When orthorhombic Zn₃TeS₂ [I2₁2₁2₁] is calculated with PBEsol, the average electron effective mass is 0.12 m₀.
When Sn2Pb5Si [R3m] is calculated with PET-OMat-S (machine-learned potential) (remark: doubtful: the cell and its end members may not have kept one structure), the SnSi₃–SnPb₃ mixing energy (R3m endmembers as reference) is 73.79 meV/atom.
We ran r2SCAN on monoclinic RbAsS₂ [Cc] (+2% (010) biaxial strain) and found that its strain energy per atom is 3.003 meV/atom and its mean in-plane normal stress in the tension-positive convention is 0.707 GPa.
We ran PBEsol on monoclinic Sr₅Ca₃N₄Se [Cm] and found that its VRH shear modulus G is 17.34 GPa, its E_VRH is 46.03 GPa, its Γ-point frequency of the computational cell's topmost phonon branch is 445.8 cm-1, its νH is 0.327, its longitudinal wave velocity of the polycrystalline aggregate is 4.353 km s⁻¹ and its aggregate shear-wave velocity VS is 2.206 km s⁻¹.
We ran r2SCAN on NiCu2Sn4 [C2/m] (-1% uniaxial strain along [001]) and found that its N(E) within ~0.2 eV of EF is 0.322 states/eV per atom, its strain energy per atom is 0.633 meV/atom and its uniaxial stress σ (positive in tension) is -1.172 GPa.
We ran r2SCAN on orthorhombic Al₂Te₃ [Imm2] and found that its cell volume per atom is 33 Å^3/atom.
We ran PET-OMAD-S (machine-learned potential) on monoclinic SnGeSi [C2/m] (-1.6% (100) biaxial strain) and found that its lowest zone-center optical phonon frequency (negative if imaginary) is 49.37 cm-1.
We ran r2SCAN on Be3Hg2ZnS6 [P3m1] (-2.4% biaxial strain in the (0001) plane) and found that its strain component in the direction normal to (0001) is 1.173 %.
We ran rigid-ion Morse (force field) on rock-salt CaO [Fm-3m] (+2% biaxial strain in the (110) plane) and found that its cell volume per atom is 14 Å^3/atom. Experiment gives unstrained CaO (Fm-3m) a volume of 13.92 Å³/atom (298 K, diffraction).
We ran r2SCAN on CdHgSe2 [Cm] (+1.5% biaxial strain in the (001) plane) and found that its strain energy per atom is 2.289 meV/atom and its mean in-plane normal stress in the tension-positive convention is 0.830 GPa.
We ran HISS on trigonal Sn₂GePb₉ [P3m1] and found that its incompressibility is 36 GPa.
When cubic TiCo₄Pt [F4̄3m] is calculated with PBEsol (remark: without LO-TO splitting), the highest phonon wavenumber at q = 0 (without LO–TO splitting) is 380 cm-1.
We ran PBEsol on hexagonal YAuGa [P6₃/mmc] and found that its N(E) within ~0.2 eV of EF is 0.452 states/eV per atom, its VRH shear modulus G is 53.63 GPa, its E_VRH is 136.2 GPa, its νH is 0.270, its longitudinal wave velocity of the polycrystalline aggregate is 4.174 km s⁻¹ and its aggregate shear-wave velocity VS is 2.343 km s⁻¹.
We ran PET-OMAD-S (machine-learned potential) on PbCdSeTe [R3m] (remark: without LO-TO splitting) and found that its highest phonon wavenumber at q = 0 (without LO–TO splitting) is 136 cm-1.
We ran PBE0 on Hg2Zn3S2Se3 [R3m] and found that its cell volume per atom is 24 Å^3/atom.
We ran r2SCAN on SiO2 [P21/c] (+0.75% biaxial strain in the (100) plane) and found that its cell length a is 8.592 angstrom, its length of lattice vector b is 5.037 angstrom, its c lattice constant is 10.10 angstrom, its mass density is 2.250 g/cm3, its average nearest-neighbor distance is 1.612 angstrom and its shortest O nearest-neighbour distance is 1.611 angstrom. As measured, unstrained SiO2 (hexagonal) has a density of 2650 kg/m³ (298 K).
When triclinic Cd₂Mg₃ZnS₆ [P1] is calculated with PBEsol, the static relative permittivity is 8.
When CdHgZn2S4 [P3m1] is calculated with TM, the cell volume per atom is 22 Å^3/atom.
We ran r2SCAN on orthorhombic SrB₂O₄ [Cccm] (constrained to the CaB₂O₄ lattice) and found that its average nearest-neighbor distance is 1.600 angstrom and its ⟨d⟩ from the Sr site to its 8 NNs is 2.470 angstrom.
When tetragonal LaNi₂P₂ [I4/mmm] (constrained to the ZrNi₂P₂ lattice) is calculated with PBEsol+DMFT, the max. long-lived d moment (PM state) is 0.036 μB, the maximum instantaneous local moment of a d shell is 0.962 μB and the mass enhancement m*/m is 1.125.
We ran HSE06 on orthorhombic Mg₃MoP₄ [Pmn2₁] (+0.5% uniaxial strain parallel to [100]) and found that its cell length a is 8.176 angstrom, its length of lattice vector b is 7.058 angstrom, its c lattice constant is 6.546 angstrom, its mass density is 2.574 g/cm3, its average nearest-neighbor distance is 2.372 angstrom and its shortest Mg nearest-neighbour distance is 2.536 angstrom.
When MoAlSi [P3212] is calculated with N12, the N(E) within ~0.2 eV of EF is 0.544 states/eV per atom.
When tetragonal MgAgZn₂ [P4/mmm] is calculated with LDA, the N(E) within ~0.2 eV of EF is 0.308 states/eV per atom and the mean Fermi velocity ⟨vF⟩ is 11.45 10⁵ m/s.
We ran HSE06 on triclinic CuHg₂As₂O₈ [P1̄] and found that its mass density is 6.206 g/cm3, its cell length a is 5.085 angstrom and its length of lattice vector b is 5.522 angstrom.
When BeZnSeTe [Pmm2] (+0.5% uniaxial strain along [001]) is calculated with PBEsol, the strain energy per atom is 0.078 meV/atom and the uniaxial stress σ (positive in tension) is 0.315 GPa.
We ran HSE06 on cubic Hg₃PbS₄ [P4̄3m] and found that its hole effective mass (harmonic mean over directions) is 1.312 m₀.
We ran MACE-MPA-0 (machine-learned potential) on monoclinic Zr₅Mo [C2/m] and found that its heat of formation is 0.0 eV/atom.
When Ta2Si [P-3m1] (-2% biaxial strain in the (10-10) plane) is calculated with mBEEF, the N(E) within ~0.2 eV of EF is 0.399 states/eV per atom, the mean Fermi velocity ⟨vF⟩ is 5.559 10⁵ m/s, the strain energy per atom is 5.209 meV/atom and the mean in-plane normal stress in the tension-positive convention is -2.715 GPa.
We ran HSE06 on monoclinic Ba₂HfZrP₄ [P2/m] and found that its lowest zone-center optical phonon frequency (negative if imaginary) is 68.72 cm-1.
We ran r2SCAN on Cd3Hg2S5 [R3m] (-2% uniaxial strain along [0001]) and found that its lowest zone-center optical phonon frequency (negative if imaginary) is 19.03 cm-1.
We ran r2SCAN on cubic In₄Cu₄BiSb₃ [P4̄3m] and found that its mass density is 7.909 g/cm3, its average nearest-neighbor distance is 2.777 angstrom, its cell length a is 6.466 angstrom and its ⟨d⟩ from the Cu site to its 8 NNs is 2.801 angstrom.
When ZnAlGaSe3Te [P1] is calculated with PET-OMAD-S (machine-learned potential), the heat of formation is -0.6 eV/atom.